Computed values

formula & symmetry & theory & remark & volume [Å³/atom] & lab value \\
\hline
rhombohedral La$_{2}$TeI$_{2}$ & R$\bar{3}$m, #166 & vdW-DF-cx & - & 37.5 & - \\
NiSi2 & Fm-3m & DFT-PBE & - & 13.4 & volume 13.17 Å³/atom (diffraction) \\
monoclinic HfZrO$_{4}$ (hafnium zirconate) & C2/m, #12 & rev-vdW-DF2 & - & 13.9 & - \\
monoclinic ZnIn$_{2}$Te$_{4}$ (zinc indium telluride) & C2, #5 & DFT-r2SCAN & - & 34.3 & - \\
CuAu-ordered GaAlAs$_{2}$ & - & SevenNet-l3i5 (machine-learned potential) & - & 23.8 & - \\
pyrite-type zinc diselenide & - & DFT-PBEsol & - & 20.2 & - \\
monoclinic InAlO$_{3}$ & C2/m, #12 & AM05 & - & 12.0 & - \\
Ge2SbGaTe2Se3 & P3m1 & rVV10 & - & 26.9 & - \\
1T-tantalum disulphide & P$\bar{3}$m1, #164 & DFT (LDA) & - & 18.0 & TaS2 (Fmm2): volume 35.06 Å³/atom (diffraction) \\
cubic Zn$_{4}$SeS$_{3}$ & P$\bar{4}$3m, #215 & AM05 & - & 20.5 & - \\
Tl3AsSeS2 & Cm & DFT-PBEsol & - & 26.3 & - \\
orthorhombic CoPd$_{2}$Ni$_{3}$ & Amm2, #38 & DFT-PBE & - & 12.5 & - \\
Cd5SeTe4 & Cm & DFT-PBE & doubtful: it relaxed to a cell whose proportions differ from the given one's by over 8% & 34.6 & - \\
GeSe2 & I-42d & PET-OMat-S (machine-learned potential) & - & 30.0 & - \\
trigonal SrCaCu$_{2}$Sb$_{2}$ & P$\bar{3}$m1, #164 & PET-MAD-S 1.6 (machine-learned potential) & - & 24.7 & - \\
cubic LiZnP (lithium zinc phosphide) & F$\bar{4}$3m, #216 & PET-OMAD-S (machine-learned potential) & - & 15.2 & volume 16.08 Å³/atom (diffraction) \\
rhombohedral CdGeSe$_{2}$ & R3m, #160 & rev-vdW-DF2 & - & 28.0 & - \\
SnSSe & P63mc & PET-OMat-S+D3(BJ) (machine-learned potential) & - & 24.2 & - \\
hexagonal Ge$_{3}$Sn$_{3}$N$_{8}$ & P$\bar{6}$, #174 & DFT-PBEsol & - & 14.2 & - \\
rhombohedral GeP$_{3}$ (germanium triphosphide) & R$\bar{3}$m, #166 & DFT-PBEsol & - & 17.1 & volume 17.81 Å³/atom (diffraction) \\
rhombohedral CdTiO$_{3}$ (cadmium metatitanate) & R3c, #161 & PBE+U & - & 11.7 & CdTiO3 (Pna21): volume 11.03 Å³/atom (diffraction) \\
Cu & Fm-3m & DFT-PBEsol & - & 11.3 & volume 11.49 Å³/atom (180 K, diffraction) \\
B3 magnesium telluride & - & SevenNet-l3i5+D3(BJ) (machine-learned potential) & - & 33.0 & MgTe (P63mc): volume 33.00 Å³/atom (diffraction) \\
orthorhombic SnGeSi & Imm2, #44 & PET-OMat-S (machine-learned potential) & - & 26.4 & - \\
tetragonal HfTi$_{3}$ & P4/mmm, #123 & MACE-MPA-0 (machine-learned potential) & - & 18.6 & - \\
rhombohedral Ti$_{2}$CO & R$\bar{3}$m, #166 & DFT (LDA) & - & 9.5 & - \\
cubic TaFe & Pm$\bar{3}$m, #221 & DFT-PBEsol & - & 14.0 & - \\
monoclinic Zn$_{5}$S$_{3}$Te$_{2}$ & C2, #5 & DFT-PBEsol & - & 22.3 & - \\
ZrTe5 & Cmcm & PET-OMat-S+D3(BJ) (machine-learned potential) & - & 32.0 & - \\
monoclinic InAl$_{4}$As$_{3}$Sb$_{2}$ & Cm, #8 & DFT-PBEsol & - & 26.5 & - \\
monoclinic GaAl & Pm, #6 & DFT-r2SCAN & - & 16.6 & - \\
In3GaP2As2 & Cm & PET-OMat-S (machine-learned potential) & - & 26.5 & - \\